Computed values

crystal, symmetry, method, result, observed
C₁₂H₁₆Cl₂CuN₄O₈, P1̄, r2SCAN+rVV10 shifted to the HSE06 gap, refractive index at 589 nm (at 34° from b) 1.55; refractive index at 589 nm (at 58° from b) 1.78; refractive index at 589 nm (at 33° from a) 1.79, -
Ca₂Ni₂In, Immm, r2SCAN, mean Bader basin volume (Ca) 14.6 Å³; mean Bader basin volume (Ni) 22.9 Å³; mean Bader basin volume (In) 29.0 Å³, -
Sr₃Ga₃N₅, P1̄, r2SCAN shifted to the HSE06 gap, refractive index at long wavelengths 2.30; electronic permittivity 5.27; refractive index at 589 nm 2.42; birefringence at long wavelengths 0.044; birefringence at 589 nm 0.051; onset of direct absorption at 1 per μm 2.69 eV, -
Rb₂Cu(SO₄)₂·6H₂O, P2₁/c, r2SCAN, magnetisation 0.034 T, -
Y₂Pt₃InSi₄, P4̄m2, r2SCAN, energy of formation -0.96 eV/atom, -
V₆W₅Ge, Immm, r2SCAN, nearest neighbours (V–W) 2.62 Å; nearest neighbours (V–Ge) 2.67 Å, -
Ba₂La₂ZnW₂O₁₂, R3̄, r2SCAN, electron density of states mass 9.2 m_e; effective density of conduction states at 300 K 7e+20 per cm³; distance to the next conduction band 0.05 eV; hole mass 5.3 m_e; hole density of states mass 14 m_e; effective density of valence states at 300 K 1.4e+21 per cm³, -
NiTa2O6, P42/mnm, r2SCAN+U, largest spin moment within a sphere 1.71 μB; best other order less best altermagnet -4.0 meV per magnetic atom, "ordered moment 1.6 μB (for Ni, 1.5 K, neutron powder diffraction)"
Mg₁₄NiMnO₁₆, P4/mmm, r2SCAN+U, elastic constant (C11) 307 GPa; elastic constant (C12) 99.0 GPa; elastic constant (C13) 98.6 GPa; elastic constant (C33) 307 GPa; elastic constant (C44) 145 GPa; elastic constant (C66) 145 GPa, -
NaLi₃Ti₂O₆, C2/m, r2SCAN, nearest neighbours (Ti–O) 1.94 Å; nearest neighbours (Li–O) 2.07 Å; nearest neighbours (Na–O) 2.23 Å, -
ScPaBr₆, C2/m, r2SCAN+rVV10 shifted to the HSE06 gap, refractive index at 589 nm (at 54° from a) 0.63; refractive index at 589 nm (at 35° from c) 1.98; refractive index at 589 nm (along b) 1.99, -
YRhIrIn, F4̄3m, r2SCAN, mean Bader charge (Y) 1.67 e; mean Bader charge (Rh) -0.82 e; mean Bader charge (Ir) -1.38 e; mean Bader charge (In) 0.53 e, -
Ag₄Au₄Ge, I4/mmm, r2SCAN, mean Bader basin volume (Ag) 16.0 Å³; mean Bader basin volume (Au) 19.1 Å³; mean Bader basin volume (Ge) 16.5 Å³, -
C19H14Cl2N2O, P-1, r2SCAN+rVV10, energy of formation -0.07 eV/atom, -
YCuSi, I4₁md, r2SCAN, mean Bader basin volume (Y) 15.6 Å³; mean Bader basin volume (Cu) 18.5 Å³; mean Bader basin volume (Si) 22.2 Å³, -
CoNi₃, Pmm2, r2SCAN, elastic constant (C11) 392 GPa; elastic constant (C12) 126 GPa; elastic constant (C13) 154 GPa; elastic constant (C22) 400 GPa; elastic constant (C23) 143 GPa; elastic constant (C33) 369 GPa, -